{"compound": "RuCuAl4", "space_group": "P4/mmm", "method": "MACE-MPA-0 (machine-learned potential)", "volume [Å³/atom]": 16.6}
{"compound": "SnS2", "space_group": "I-42d", "method": "HSE06@PBE", "calculated minimum direct band gap [eV]": 2.853, "lab value": "SnS2 (P-3m1): smallest direct gap = 2.88 eV (optical measurement)"}
{"compound": "TlGaBi2", "space_group": "P4/mmm", "system": "at 6 GPa", "method": "PBE", "unit-cell edge length a [angstrom]": 4.686, "c lattice constant [angstrom]": 4.804, "crystallographic density D_x [g cm⁻³]": 10.89, "mean nearest-neighbour (NN) spacing [angstrom]": 3.314, "shortest bond length from Tl to its first coordination sphere [angstrom]": 3.314, "maximum distance from Tl to its first-shell neighbors [angstrom]": 3.356}
{"compound": "MnCoB2", "space_group": "Amm2", "method": "LDA", "average DOS within approximately ±0.2 eV of the Fermi level [states/eV per atom]": 0.856, "Fermi velocity averaged over the Fermi surface [10⁵ m/s]": 1.884, "spin polarisation of the electronic states near the Fermi level [%]": -11.66, "maximum spin magnetic moment on a single atom [μ_B]": 1.097}
{"compound": "V3TaNb2C6", "space_group": "P-6", "method": "PBEsol", "average DOS within approximately ±0.4 eV of the Fermi level [states/eV per atom]": 0.525}
{"compound": "GeSi3O8", "space_group": "Pmmm", "system": "+1.6% biaxial strain in the (001) plane", "method": "PBEsol", "m_e* [mₑ]": 0.39}
{"compound": "δ-MoN", "space_group": "P63mc", "system": "+1.2% uniaxial strain along [0001]", "method": "PBEsol", "unit-cell edge length a [angstrom]": 5.661, "c lattice constant [angstrom]": 5.698, "crystallographic density D_x [g cm⁻³]": 9.237, "mean nearest-neighbour (NN) spacing [angstrom]": 2.140, "shortest bond length from N to its first coordination sphere [angstrom]": 2.124, "maximum distance from N to its first-shell neighbors [angstrom]": 2.213, "lab value": "unstrained MoN (hexagonal delta, P63mc): a = 5.742, c = 5.619 Å (powder XRD); unstrained MoN (phase not stated): density = 9180 kg/m³"}
{"compound": "vacancy-ordered double perovskite Rb2TeCl6", "system": "-3.6% biaxial strain in the (001) plane, other dimensions held", "method": "PBE", "ε_s": 8.6}
{"compound": "TaIr3", "space_group": "Pm-3m", "system": "on the lattice of FeIr3", "method": "vdW-DF-cx", "bulk modulus B_0 [GPa]": 518}
{"compound": "CdInAlO4", "space_group": "R3m", "system": "-2% uniaxial strain along [0001]", "method": "PET-OMAD-S (machine-learned potential)", "volume [Å³/atom]": 12.2}
{"compound": "delta-TiN", "method": "LDA+SOC", "average DOS within approximately ±0.2 eV of the Fermi level [states/eV per atom]": 0.404, "Fermi velocity averaged over the Fermi surface [10⁵ m/s]": 7.284}
{"compound": "GaB3N2P2", "space_group": "Amm2", "method": "LDA", "volume [Å³/atom]": 10.1}
{"compound": "HfNbTi2O8", "space_group": "Pmmm", "system": "-1.2% biaxial strain in the (001) plane", "method": "MACE-MPA-0 (machine-learned potential)", "volume [Å³/atom]": 11.5}
{"compound": "HfTiGe2", "space_group": "Cmmm", "system": "+1.5% uniaxial strain along [010]", "method": "r²SCAN+rVV10", "average DOS within approximately ±0.2 eV of the Fermi level [states/eV per atom]": 0.408}
{"compound": "InAlP2", "space_group": "P3m1", "system": "-0.5% biaxial strain in the (0001) plane", "method": "PBE", "ε_s": 11.9}
{"compound": "Ga3NPAs", "space_group": "Cm", "method": "PET-MAD-S 1.6 (machine-learned potential)", "bulk modulus B_0 [GPa]": 95}